Computed values

We ran r2SCAN on Mo2Ni9Zn (No. 123) and found that its CIELAB lightness is 85, its a* value is 0.00, its color parameter b* is 1 and its CIELAB chroma C* is 1.
We ran r2SCAN on Sr2Ag3ZnSn4 (P-4m2) and found that its cell volume per atom is 25.2 Å³ per atom.
When Fr2Cu2Cl5 (No. 74) is calculated with r2SCAN+rVV10, the Cu 3d orbital occupancy per atom is 9.6, the occupied Cu 3d band centre relative to E_F is -1.72 eV, the Cl 3p orbital occupancy per atom is 5.6 and the occupied Cl 3p band centre relative to E_F is -3.04 eV.
We ran r2SCAN on Cs2NaFe(CN)6 (No. 14) and found that its mean Bader basin volume V_Bader of Cs is 39.9 Å³, its mean Bader basin volume V_Bader of Na is 8.6 Å³, its mean Bader basin volume V_Bader of Fe is 7.8 Å³, its mean Bader basin volume V_Bader of C is 11.0 Å³ and its mean Bader basin volume V_Bader of N is 23.8 Å³.
We ran r2SCAN+rVV10 on Li2CdGeBr6 (No. 146) and found that its centroid of the occupied Br 4p PDOS (E_VBM = 0) is -2.06 eV.
We ran r2SCAN on HfTi2GaC (No. 123) and found that its principal EFG component V_zz at the C site is 0.51 ×10²¹ V/m² and its η_Q(C) is 0.00.
We ran r2SCAN on Ni4Zn3Ga (No. 51) and found that its CIELAB lightness is 79, its a* value is 1, its color parameter b* is 11 and its CIELAB chroma C* is 11.
When NaCoMnSe3 (No. 11) is calculated with r2SCAN, the principal EFG component V_zz at the Na site is 0.51 ×10²¹ V/m², the η_Q(Na) is 0.73, the Na quadrupolar coupling magnitude is 1.27 MHz, the position of the highest-frequency peak in the sodium NQR spectrum is 0.689 MHz, the principal EFG component V_zz at the Co site is 3.79 ×10²¹ V/m² and the η_Q(Co) is 0.64.
We ran r2SCAN on Cu2Zn7 (No. 162) and found that its cell volume per atom is 13.3 Å³ per atom.
When titanite-type CaSi2O5 (C2/c) is calculated with r2SCAN, the ΔH_f is -3.12 eV/atom. In the lab, CaSi2O5 (P-1) shows a formation enthalpy of -2483 kJ/mol (by high-temperature oxide melt calorimetry).
When MnFeRuGe (No. 216) is calculated with r2SCAN, the closest Fe–Ge contact distance is 2.55 Å, the closest Mn–Fe contact distance is 2.55 Å and the closest Mn–Ru contact distance is 2.55 Å.
When Mg2HgCdSe4 (I-42m) is calculated with r2SCAN+rVV10, the principal EFG component V_zz at the Mg site is 0.32 ×10²¹ V/m², the η_Q(Mg) is 0.00, the Mg quadrupolar coupling magnitude is 1.53 MHz, the position of the highest-frequency peak in the magnesium NQR spectrum is 0.459 MHz, the principal EFG component V_zz at the Cd site is -1.39 ×10²¹ V/m² and the η_Q(Cd) is 0.00.
We ran r2SCAN on CeP2 (No. 14) and found that its Ce 5d orbital occupancy per atom is 2.1, its occupied Ce 5d band centre relative to E_F is -3.38 eV, its Ce 4f orbital occupancy per atom is 1.2, its occupied Ce 4f band centre relative to E_F is -0.40 eV, its P 3p orbital occupancy per atom is 3.5 and its occupied P 3p band centre relative to E_F is -3.34 eV.
We ran r2SCAN on Ti4NbRu (C2/m) and found that its bulk modulus B_0 is 152 GPa.
We ran r2SCAN+rVV10 on C16H14O6Zn (No. 4) and found that its electron effective mass parallel to the layers is 9.8 m_0, its electron density-of-states effective mass is 7.8 m_0, its conduction band effective density of states N_c at 300 K is 5.5e+20 per cm³, its energy separation between the two lowest conduction bands is 0.00 eV, its hole effective mass m_h* is 15 m_0 and its m_h* (∥ layers) is 30 m_0.
We ran r2SCAN on YRhSn (No. 62) and found that its CIELAB lightness is 74, its a* value is -1, its color parameter b* is 5 and its CIELAB chroma C* is 5.